First-principles data

Ca2Cd2SbAsI2 [No. 42] / PW91 / computed band gap: 1.1 eV
Fe2Si2O7 [No. 15] / PBE+U / net magnetization: 0.0 μ_B/atom
Au5As [R32] / PBE (remark: doubtful: it includes the strain energy of another functional's geometry) / formation energy: 0.1 eV per atom
InAlO3 [No. 161] / GLLB-SC / computed band gap: 4.6 eV
TaNb2WRu2 [No. 99] / LDA / formation energy: -0.2 eV per atom
Ti5B2Si [No. 140], constrained to the V5B2Si lattice / LDA / electronic DOS in a window of about ±0.4 eV centered on the Fermi energy: 1.111 states/eV per atom
HfZr2TaO8 [No. 115], biaxial ε∥ = -1%, (100) plane / PBEsol / mean atomic volume: 11 Å³/atom
LaCo8Si5 [No. 140] / PBE / lattice parameter along the a axis: 7.782 Å / lattice parameter c: 11.52 Å
Cd2SSe [P3m1], -1.5% uniaxial strain along [0001] / PBE (remark: without LO-TO splitting) / top zone-centre optical mode: 251 cm^-1
ordered W0.25Mo0.75N [No. 164], biaxial ε∥ = +3%, (0001) plane / PBE / electronic DOS in a window of about ±0.2 eV centered on the Fermi energy: 0.421 states/eV per atom / energy relative to the unstrained structure: 35.42 meV/atom / average in-plane stress (σxx + σyy)/2 (tensile > 0): 18.23 GPa
B3AlN2P2 [No. 156] / HSE06 / computed minimum vertical band gap: 1.680 eV
InGaO3 [R3c], -1.5% biaxial strain in the (11-20) plane / PET-MAD-S 1.6+D3(BJ) (machine-learned potential) / mean atomic volume: 11 Å³/atom [measured: unstrained InGaO3 (P63/mmc): volume = 11.42 Å³/atom (diffraction)]
ZnSiSe3 [No. 8], external pressure of 1.5 GPa / rVV10 / harmonic average of the effective mass of holes over crystal directions: 0.492 mₑ
K2TaNbO6 [No. 123] / r2SCAN / lattice parameter along the a axis: 3.996 Å / lattice parameter c: 7.993 Å / ρ: 5.829 g/cm³ / avg. NN distance rNN: 2.162 Å
InGa2AlO6 [No. 146] / mBJ (remark: doubtful) / harmonic average of the effective mass of holes over crystal directions: 2.658 mₑ
PtIrSi2 [No. 31], biaxial ε∥ = -2%, (001) plane / PBE / electronic DOS in a window of about ±0.2 eV centered on the Fermi energy: 0.139 states/eV per atom / energy relative to the unstrained structure: 13.66 meV/atom / average in-plane stress (σxx + σyy)/2 (tensile > 0): -7.510 GPa